First-principles data

α-LiBO2 (-0.75% uniaxial strain along [001]) was studied in DFT-LDA, where its theoretical smallest direct gap equals 5.641 eV. Experimentally, unstrained LiBO2 (P21/c) has an optical gap of 7.56 eV (vacuum-UV transmission cutoff).

Within r2SCAN+rVV10, Sn5Ge3O8 (space group Cm) is found to have a hole mass (harmonic mean over directions) of 1.095 m_e.